Computed values

According to r²SCAN+rVV10, Y₄CBi₂ (I4/mmm) has a bulk modulus B of 67 GPa.
According to r²SCAN+rVV10, In₂BiTe₃ (Immm) has a density ρ of 7.19 g/cm³, a decomposition energy ΔEd (compound minus competing phases) of 58 meV atom⁻¹, a crystal binding energy relative to isolated atoms of 2.85 eV/atom and a density of states at the Fermi level of 0.45 per eV per atom.
At the r2SCAN level, SnGa₄Sb₂Se (I-42m) shows a volume of 28 Å3/atom.
At the HSE06 level, In₅KS₈ (C2/m) shows a calculated minimum direct band gap of 2.51 eV.
At the r²SCAN+U level, MnNiAg₂O₄ (P2/c) shows a lowest Γ-point optical vibrational wavenumber of 83 cm-1.
According to HSE06, potassium europium double molybdate (P-1) has a calculated band-gap energy of 3.0 eV.
At the r²SCAN+rVV10 level, alpha-zinc orthovanadate shows a volume of 11 Å3/atom.
According to r²SCAN+U, Ni₅VO₁₀B₂ (Pmc2₁) (remark: the magnetic order is undecided) has a magnetization M of 0.0 μ_B/atom.
According to r²SCAN+rVV10, Sr2PdO3 (Immm) has an interband spacing to the next-higher band at the electron band edge of 2.96 eV, a minimum splitting between the top two valence bands near the VBM of 0.05 eV, a mh* along the lightest direction of 0.64 mₑ, a depth of the highest opposite-spin valence state below the valence band maximum of 0.00 eV and a vertical energy spacing from the valence band edge to the next band below of 0.39 eV.
At the AMSET without the carriers' screening of phonons (r²SCAN's bands fitted to HSE06's, with spin-orbit coupling) level, Ruddlesden–Popper Sn₂Ba₃O₇ shows an AMSET electron drift mobility at T = 900 K of 8 cm² V⁻¹ s⁻¹, a maximum n-type power factor at 900 K (AMSET) of 2.2 μW/(cm K²), a Seebeck coefficient calculated with AMSET at 900 K and an electron concentration of 10¹⁹ cm⁻³ of -307 μV/K, a peak n-type ZT at 900 K with an assumed lattice thermal conductivity of 0.16, a μe (AMSET, 900 K, second-best axis) of 10 cm² V⁻¹ s⁻¹ and a polar optical phonon scattering rate of electrons in the pure crystal at 900 K of 524.2 per ps.
At the the Boltzmann equation for a metal (on r²SCAN's electron-phonon coupling, with PBEsol's spin-orbit correction) level, BaMg2Pb2 (P4/nmm) (spin-orbit: if heavy) shows a phonon-limited electrical resistivity at 300 K (r2SCAN, including any spin-orbit correction) of 41.09 μΩ·cm, a ρph(300 K) along the best-conducting direction (r2SCAN, SOC-corrected where applicable) of 27.96 μΩ·cm, a r2SCAN electrical resistivity anisotropy ratio (max/min, including any SOC correction) of 24.03, a r2SCAN electron mean free path at 300 K, including any spin-orbit correction of 8.8 nm, a τ_Drude (300 K, r2SCAN, SOC-corrected where applicable) of 10.1 fs and an electrical resistivity of a square nanowire 8 nm wide at 300 K (r2SCAN, with any SOC correction) of 62.1 μΩ·cm.
At the r2SCAN level, the (1 0 2) Ni₂USi₂ surface (I4/mmm) shows a surface energy of 1.8 J/m2.
At the strained cells' levels (r²SCAN, without spin-orbit coupling) level, Y4In4O11 (P1) shows an electron deformation potential of 4.3 eV.
At the r2SCAN level, the (100) surface of ZrTi2O (Cc) shows a surface energy of 2.0 J/m2.
At the r2SCAN level, Ge₃P₄ (I-42m) shows a heat of formation of 0.0 eV/atom.
At the r²SCAN+rVV10 level, ThP₂S₆ (P4₂/m) shows a volume of 26 Å3/atom.
At the HSE06 level, Ag₂CaS₂ (P-3m1) shows a calculated minimum direct band gap of 1.86 eV.
According to r²SCAN+rVV10, the (1 1 1) BiIn₄P₃ surface (Amm2) has a surface energy of 0.7 J/m2.
At the Boltzmann equation in r²SCAN+rVV10, with Hg's mass set to 112.4 level, In₂HgGeAs₄ (I-42m) (temperature: 300, grain: 20, mass of: Hg, mass: 112.4) (remark: without scattering by electrons; metallic, and in good metals electrons carry most of the heat; the lattice part leaves out scattering by electrons, so may be too high) shows a κL along b at 300 K (r2SCAN, phonon BTE, modified mass for one element) of 4.28 W m-1 K-1, a lattice thermal conductivity along the c axis at 300 K (BTE, r2SCAN, one element's mass modified) of 4.49 W m-1 K-1 and an average lattice thermal conductivity at 300 K for a grain size of 20 nm (BTE, r2SCAN, atomic mass of one element modified) of 1.31 W m-1 K-1.
According to G0W0 from r²SCAN, Ti₃ScN₄ (Cmmm) has a G0W0 quasiparticle lifetime of electrons 2 eV above the Fermi level of 2.5 fs, an electron IMFP at 2 eV (G0W0) of 0.5 nm, an electron IMFP at 5 eV (G0W0) of 0.3 nm, an inelastic lifetime τ of 2 eV holes in the G0W0 approximation of 4.8 fs and an inelastic scattering length of holes at 2 eV in the G0W0 approximation of 3.38 nm.
At the r²SCAN+rVV10 level, SnHg₂S₄ (I-42m) shows a volume of 26 Å3/atom.
At the r2SCAN level, EuLi₂GeS₄ (I-42m) shows a calculated band-gap energy of 0.4 eV. In the lab, it shows a band gap of 2.54 eV.
According to DD-r²SCANH with spin-orbit coupling, sulvanite-type copper vanadium selenide has an excess of the smallest direct bandgap over the fundamental bandgap at the DD-r2SCANH level of 0.36 eV.
At the r²SCAN+rVV10 level, HgCu₂SiTe₂S₂ (C2) shows a volume of 23 Å3/atom.
According to r2SCAN, InSc₃S₆ (I4₁/amd) has a density ρ of 3.19 g/cm³, a decomposition energy ΔEd (compound minus competing phases) of 13 meV atom⁻¹ and a crystal binding energy relative to isolated atoms of 5.03 eV/atom.
According to strained cells' stresses (r²SCAN+rVV10), beryllium telluride (F-43m) has a longitudinal elastic stiffness given to AMSET of 118 GPa.
According to r2SCAN, the (1 1 1) IrZr₂ surface (I4/mcm) has an E_vac − EF of 3.8 eV.
At the r2SCAN level, Y₃Sb₂Te (I4/mmm) shows a shear modulus G of 40 GPa and a Young's modulus (Y) of 99 GPa.
According to LDA, Y4S5 (I4/m) has a magnetization M of 0.0 μ_B/atom.
According to r²SCAN+rVV10, β-silver gallium oxide has a density ρ of 6.49 g/cm³, a decomposition energy ΔEd (compound minus competing phases) of 109 meV atom⁻¹ and a crystal binding energy relative to isolated atoms of 4.33 eV/atom.
According to r2SCAN, ZnMgTeSe (P3m1) (temperature: 300) has a highest principal lattice thermal conductivity (LTC) at 300 K from an r2SCAN phonon BTE calculation of 14.46 W m-1 K-1, a directionally averaged lattice thermal conductivity κl at 300 K for a monoisotopic composition (Peierls–Boltzmann equation, r2SCAN) of 13.95 W m-1 K-1, a four-phonon scattering fraction for heat-carrying modes at 300 K from the Boltzmann transport equation with r2SCAN of 16.2 %, a phonon mean free path at 50% cumulative lattice thermal conductivity at 300 K (BTE, r2SCAN) of 109.6 nm, a r2SCAN phonon thermal conductivity in the a direction at 300 K from Boltzmann transport theory of 14.46 W m-1 K-1 and a κL along b at 300 K (r2SCAN, phonon BTE) of 14.46 W m-1 K-1.
At the r²SCAN, with independent particles level, CoNiO₃ (R-3) shows a k (film, λ = 193 nm) of 1.60 and a n (film, λ = 193 nm) of 1.23.